Calculated properties

| Formula | Symmetry | Case | Theory | Remark | Result | experimental value |
|---|---|---|---|---|---|---|
| Ti3Mo3Si5 | #8 | - | rSCAN | doubtful: it includes the strain energy of another functional's geometry | formation energy from the elements -0.32 eV/atom | - |
| AuAsZr2O6 | #123 | at the lattice parameters of AuSbZr2O6 | DFT-PBEsol | - | calculated energy band gap 0.00 eV | - |
| zinc-blende InAs | F-43m | +1.2% biaxial strain in the (111) plane | CHGNet 0.3.0 (machine-learned potential) | - | average volume per atom 29.9 Å³ per atom | unstrained InAs (F-43m): volume 27.79 Å³/atom (diffraction) |
| PtNiSi2 | Pmn21 | +2.4% uniaxial strain along [100], other dimensions held | DFT-PBEsol | - | calculated energy band gap 0.00 eV | - |
| 33R-silicon carbide | - | - | DFT-PBEsol | - | calculated min. direct gap 2.999 eV | SiC (cubic, F-43m): smallest direct gap 6.0 eV (300 K) |
| NaLiBi2O6 | #146 | - | HSE06@PBE | - | calculated energy band gap 2.50 eV | - |
| RbFeGaF6 | #74 | - | DFT-r2SCAN | - | maximum spin magnetic moment on a single atom 3.700 Bohr magnetons | - |
| In3P2As | #21 | - | DFT-PBE | - | formation energy from the elements -0.25 eV/atom | - |
| ordered Cd0.25Zn0.75S | #156 | +2.4% strain applied along the [1-100] axis | DFT-PBE | - | average electron effective mass 0.16 m_e | - |
| ZnSnS2 | #166 | - | WC | - | elastic modulus C44 39.20 GPa; Poisson's ratio ν_H in the Hill approximation 0.337; longitudinal acoustic velocity (polycrystalline average) 4.763 km s⁻¹; v_t (polycrystal) 2.364 km s⁻¹; elastic-constant Debye temperature T_D 292.0 K | - |
| GaInO3 | #148 | - | DFT-PBE | doubtful: it includes the strain energy of another functional's geometry | formation energy from the elements -1.64 eV/atom | - |
| Li2AgSb | #225 | - | DFT-PBEsol | doubtful: differences from other cells or methods may come from unequal k-meshes, smearings or other settings; without LO-TO splitting | highest phonon wavenumber at q = 0 (without LO–TO splitting) 328 1/cm | - |
| boron nitride | #187 | at 0.5 GPa | GW (G₀W₀@PBE) | - | calculated energy band gap 5.95 eV | BN (P-6m2) at ambient pressure: optical gap 6.04 eV (deep-UV cryogenic micro-photoluminescence of the exciton) |
| Sn2SbAuTe5 | #156 | - | DFT-PBEsol | - | formation energy from the elements -0.15 eV/atom | - |
| Ga4PN3 | #215 | - | GFN1-xTB (tight binding) | without LO-TO splitting | highest phonon wavenumber at q = 0 (without LO–TO splitting) 409 1/cm | - |
| ordered Ge0.5Si2.5N4 | #6 | (010) in-plane biaxial strain of +3% | DFT-PBEsol | - | distance from Ge to its farthest first-shell neighbor 1.875 Å; lattice strain Δd/d_0 of the (010) planes -1.094 % | - |